Calculated properties

We ran GGA-PBEsol on the (010) surface of monoclinic SnGe3Te4 [Cm] (4.2 Å film) and found that its EA is 4.03 eV. When rhombohedral GaAlO3 [R3c] is calculated with HSE06@PBE, the calculated VBM–CBM gap is 5.31 eV. Experiment gives GaAlO3 (alloy, R-3c) a band gap of 6.45 eV (film, XPS energy-loss onset). When the (0001) surface of ilmenite-type LN [R-3] (4.6 Å film) is calculated with vdW-DF, the EA is 2.59 eV. Experiment gives LiNbO3 (R3c) an electron affinity of 1.5 eV. When a neutral vacancy on the Al sublattice (V_{Al}) (site 3 of 5) in monoclinic GaAl5P6 [Cm] (36-atom cell) is calculated with HSE, the calculated width of the largest electronic gap close to EF is 1.022 eV, the calculated occupied-unoccupied gap is 0.718 eV, the cell spin magnetic moment is 3 Bohr magnetons and the largest local spin magnetic moment μ_spin is 0.300 Bohr magnetons.